DFT results

Compound	Space group	Case	Functional	Remark	Result	lab value
Li2MnTa3O8	R3m	+3% uniaxial strain along [0001], other dimensions held	rSCAN	-	density of states within about 0.4 eV of the Fermi level 0.280 states/eV per atom; spin polarisation near the Fermi level 8.21 %; largest spin moment on one atom 4.344 μB	-
Co2Li3SbO6	C2/m	-	PBE	-	density of states within about 0.4 eV of the Fermi level 0.403 states/eV per atom; spin polarisation near the Fermi level -98.31 %	-
Hf3CN2	P6322	+2.4% biaxial strain in the (0001) plane, other dimensions held	PBE	-	density of states within about 0.4 eV of the Fermi level 0.291 states/eV per atom	-
Sn2Nb	Fddd	+1% uniaxial strain along [010]	r2SCAN	-	density of states within about 0.4 eV of the Fermi level 0.473 states/eV per atom	-
ZrTiCu2	Cm	-	LDA	-	density of states within about 0.4 eV of the Fermi level 1.088 states/eV per atom; largest spin moment on one atom 0.001 μB	-
Al3Ti3C5	P63/mmc	at 5 GPa	vdW-DF-C09	-	density of states within about 0.4 eV of the Fermi level 0.128 states/eV per atom	-
Co6NbGe6	P6/mmm	-	r2SCAN	-	density of states within about 0.4 eV of the Fermi level 0.591 states/eV per atom	-
TaNb2WO8	P-1	-2% uniaxial strain along [010]	vdW-DF2	-	density of states within about 0.4 eV of the Fermi level 0.423 states/eV per atom	-
Sn6Mn6Hf	P6/mmm	-0.75% biaxial strain in the (0001) plane	PBE	-	density of states within about 0.4 eV of the Fermi level 0.540 states/eV per atom; spin polarisation near the Fermi level -4.25 %; largest spin moment on one atom 2.335 μB; energy relative to the unstrained cell 1.840 meV/atom; mean in-plane stress, positive in tension -2.175 GPa	unstrained Sn6Mn6Hf (P6/mmm): ordered moment 2.18 μB (powder, for Mn, 2 K, neutron diffraction)
Sn4S3Se4Te	P3m1	-3% uniaxial strain along [0001]	r²SCAN+D3(BJ)	-	density of states within about 0.4 eV of the Fermi level 0.106 states/eV per atom; energy relative to the unstrained cell 2.449 meV/atom; uniaxial stress, positive in tension -0.976 GPa	-
ordered NbS0.5Se1.5	P-6m2	+1% biaxial strain in the (0001) plane	PBE+D3(BJ)	doubtful	density of states within about 0.4 eV of the Fermi level 0.715 states/eV per atom	-
Mo5HfCN5	P3m1	-4.5% biaxial strain in the (11-20) plane	PBE	-	density of states within about 0.4 eV of the Fermi level 0.406 states/eV per atom	-
Sn4CuAg11	Pm	-	PBE	doubtful: the k-mesh, or the interpolation on it, may be too coarse	density of states within about 0.4 eV of the Fermi level 0.271 states/eV per atom	-
Ta2ZrC3	C2/m	-	PBEsol	-	density of states within about 0.4 eV of the Fermi level 0.294 states/eV per atom	-
GaIn4CuS8	F-43m	-	rev-vdW-DF2	-	density of states within about 0.4 eV of the Fermi level 0.082 states/eV per atom	-
tantalum dioxide	Pa-3	on the lattice of RuO2	rVV10	-	density of states within about 0.4 eV of the Fermi level 0.647 states/eV per atom	-
Si11C	Pm	+1% biaxial strain in the (001) plane, other dimensions held	LDA	-	density of states within about 0.4 eV of the Fermi level 0.060 states/eV per atom	-
ordered Ta0.5Nb0.5Mo2P3	Cm	-1.5% biaxial strain in the (100) plane	r2SCAN	doubtful: the average over energy may be far from the value at the Fermi level itself, and can even change the other way	density of states within about 0.4 eV of the Fermi level 0.420 states/eV per atom	-
TiCrAlC	P-3m1	P3m1 order with 17% unlike pairs	r2SCAN	-	density of states within about 0.4 eV of the Fermi level 0.634 states/eV per atom	-
ordered Hf0.75Zr0.25Mo2	R3m	+1.6% biaxial strain in the (0001) plane, other dimensions held	PBEsol	-	density of states within about 0.4 eV of the Fermi level 0.608 states/eV per atom; energy relative to the unstrained cell 12.64 meV/atom; mean in-plane stress, positive in tension 6.961 GPa	-
VTiO4	C2/c	-	LDA	-	density of states within about 0.4 eV of the Fermi level 0.401 states/eV per atom; spin polarisation near the Fermi level 66.02 %; largest spin moment on one atom 0.803 μB	-
MnS2	Fd-3m	-	PBE	-	density of states within about 0.4 eV of the Fermi level 0.351 states/eV per atom; spin polarisation near the Fermi level -12.45 %; largest spin moment on one atom 2.754 μB	MnS2 (Pa-3): ordered moment 5 μB (for Mn, 4.2 K)
Mo2WTaSe8	Pmm2	+2.4% biaxial strain in the (010) plane	optB88-vdW	doubtful	density of states within about 0.4 eV of the Fermi level 0.262 states/eV per atom	-
1T'-molybdenum ditelluride	-	-	LDA	-	density of states within about 0.4 eV of the Fermi level 0.377 states/eV per atom	-
ordered Co2Si0.25Ge0.75	P-6m2	-	r2SCAN	doubtful: the average over energy may be far from the value at the Fermi level itself, and can even change the other way	density of states within about 0.4 eV of the Fermi level 0.959 states/eV per atom	-
Al9Sr5	R-3m	+2% biaxial strain in the (0001) plane, other dimensions held	PBE	-	density of states within about 0.4 eV of the Fermi level 0.456 states/eV per atom; energy relative to the unstrained cell 6.448 meV/atom; mean in-plane stress, positive in tension 2.000 GPa	-
Pd7Al2Ga2	P-6m2	-	PBE	-	density of states within about 0.4 eV of the Fermi level 0.378 states/eV per atom	-
silver gallium telluride	I4/mcm	-	LDA	-	density of states within about 0.4 eV of the Fermi level 0.274 states/eV per atom	-
Ti3NbO8	C2/m	+2.4% biaxial strain in the (001) plane, other dimensions held	PBE	doubtful	density of states within about 0.4 eV of the Fermi level 0.376 states/eV per atom	-
Nb3HfN4	Cm	-	r2SCAN	-	density of states within about 0.4 eV of the Fermi level 0.304 states/eV per atom	-
Bi2Sn4Cu5Au	Cm	-2.25% biaxial strain in the (001) plane	r2SCAN	-	density of states within about 0.4 eV of the Fermi level 0.361 states/eV per atom; mean in-plane stress, positive in tension -3.567 GPa	-
Ti2CoNi3Si6	Amm2	+3% uniaxial strain along [001]	PBEsol	-	density of states within about 0.4 eV of the Fermi level 0.328 states/eV per atom; energy relative to the unstrained cell 4.518 meV/atom; uniaxial stress, positive in tension 4.196 GPa	-